## Ti3SiS8 (C2/m)
GFN1-xTB (tight binding) results
average volume per atom: 16.8 Å³/atom

## EuFe2PAs (I4mm), -0.8% uniaxial strain along [100]
PBE results
lattice parameter c: 10.77 Å
theoretical density: 7.619 g cm⁻³
avg. NN distance rNN: 2.401 Å
shortest Eu nearest-neighbour distance: 3.133 Å
distance from europium to the furthest atom in its first coordination sphere: 3.883 Å
strain averaged over the two transverse directions: 0.392 %

## ordered AgGa0.5Al0.5Te2 (I-4)
PET-OMat-S (machine-learned potential) results
lowest zone-center optical phonon frequency (negative if imaginary): 29.62 cm^-1

## tetragonal thallium indium telluride, +4.5% shear strain between [100] and [001]
PBE results
avg. NN distance rNN: 3.047 Å
shortest Te nearest-neighbour distance: 2.858 Å
distance from tellurium to the furthest atom in its first coordination sphere: 2.863 Å

## aluminum orthoniobate (Pmma)
MACE-MPA-0 (machine-learned potential) results
remark: without LO-TO splitting
highest-frequency Γ mode without LO–TO splitting: 731 cm^-1

## Ru5Rh (P-6m2)
r2SCAN results
DOS near EF (about ±0.2 eV): 0.851 states/eV per atom

## CdSnS2 (P4mm)
rev-vdW-DF2 results
theoretical density: 5.014 g cm⁻³
avg. NN distance rNN: 2.645 Å
cell parameter a: 5.033 Å
lattice parameter c: 3.860 Å
mean distance d_avg of the 4 nearest atoms from the S site: 2.704 Å

## CsGeFI2 (Pm)
vdW-DF-cx results
remark: doubtful
effective mass of electrons: 0.21 m_0

## TaS2, sheet, +4% biaxial strain in its plane
WC results
DOS near EF (about ±0.2 eV): 0.603 states/eV per atom
average in-plane stress σ2D (+ tensile, − compressive): 4.133 N/m

## Fe6BC (Pmc21)
PBE results
average volume per atom: 9.6 Å³/atom

## SnGe8Si (Cm)
PBEsol results
formation energy: 0.03 eV per atom

## caesium lead triiodide (Pm-3m)
PBEsol results
average volume per atom: 48.5 Å³/atom
experiment: CsPbI3 (Pnma): volume = 44.39 Å³/atom (293 K, diffraction)

## NbWSn2S8 (Cm), +2% uniaxial strain along [100]
PBE+D3(BJ) results
DOS near EF (about ±0.4 eV): 0.364 states/eV per atom
strain energy per atom: 0.410 meV per atom
uniaxial stress (tension positive): 0.481 GPa

## Y2Ga3N5 (Immm)
PBEsol results
remark: without LO-TO splitting
highest-frequency Γ mode without LO–TO splitting: 645 cm^-1

## ordered Ga0.5Al0.5Sb (P-4m2), +3% uniaxial strain along [110]
TPSS results
lowest zone-center optical phonon frequency (negative if imaginary): 65.33 cm^-1

## CdGeBi2 (P-4m2)
LAK results
remark: doubtful: it includes the strain energy of another functional's geometry
formation energy: 0.37 eV per atom

## Ti3Al5 (Pmmm), -1% uniaxial strain along [100]
EAM (force field) results
strain energy per atom: 0.610 meV per atom
uniaxial stress (tension positive): -1.173 GPa

## ordered Sr0.5Ba0.5HfO3 (P4/mmm)
LDA results
theoretical density: 8.310 g cm⁻³
avg. NN distance rNN: 2.198 Å
cell parameter a: 4.077 Å
lattice parameter c: 8.152 Å
mean distance d_avg of the 12 nearest atoms from the Ba site: 2.908 Å

## Mn3Fe3Sn2N2 (P-4m2)
TPSS results
remark: doubtful
DOS near EF (about ±0.2 eV): 0.757 states/eV per atom
spin polarization near the Fermi level: -30.43 %
maximum site-projected spin moment: 2.539 μB

## Pt5InSi (P4/mmm)
PBEsol results
remark: doubtful: it includes the strain energy of another functional's geometry
formation energy: -0.49 eV per atom

## C49-titanium disilicide
PBE results
DOS near EF (about ±0.2 eV): 0.262 states/eV per atom

## ScCu3Se3 (R-3), +1.5% biaxial strain in the (0001) plane
PBEsol results
hole effective mass mh* harmonically averaged over directions: 0.265 m_0
strain energy per atom: 3.312 meV per atom
average in-plane stress (σxx + σyy)/2 (tensile > 0): 2.016 GPa

## ordered Ge0.5Si0.5O2 (P2)
r2SCAN results
effective mass of electrons: 0.51 m_0

## ordered PbS0.2Se0.8 (Immm), +1.2% uniaxial strain along [001]
mBJ results
effective mass of electrons: 0.19 m_0

## α-SnCN2H5I3 (Amm2), +1.5% uniaxial strain along [010]
SevenNet-l3i5 (machine-learned potential) results
strain energy per atom: 0.114 meV per atom
uniaxial stress (tension positive): 0.118 GPa

## MgY4ScRu2 (R-3m)
LDA results
remark: doubtful: it includes the strain energy of another functional's geometry
formation energy: -0.05 eV per atom

## Hf2TiS3Se3, two-dimensional crystal
SCAN results
E_vac − E_VBM: 5.95 eV

## Ba2YCu3O8 (P4/mmm), at 4 GPa
PBEsol results
average volume per atom: 11.8 Å³/atom

## Li2AuIn (F-43m), at 5 GPa
r2SCAN results
cell parameter a: 6.332 Å
theoretical density: 8.520 g cm⁻³
avg. NN distance rNN: 2.742 Å
mean distance d_avg of the 8 nearest atoms from the In site: 2.742 Å
experiment: Li2AuIn (F-43m) at ambient pressure: a = 6.466 Å (diffraction)

## Mg2Pr3NiSn4 (Cmcm)
PBE results
cell parameter a: 4.610 Å
cell parameter along the b axis: 16.55 Å
lattice parameter c: 13.64 Å

## disodium peroxide (P42/mmc)
LDA results
lowest zone-center optical phonon frequency (negative if imaginary): -791.7 cm^-1

## Mn2AsBr (P3m1), on the lattice of Mn2PBr
LDA results
magnetic moment per atom: 0.08 μB/atom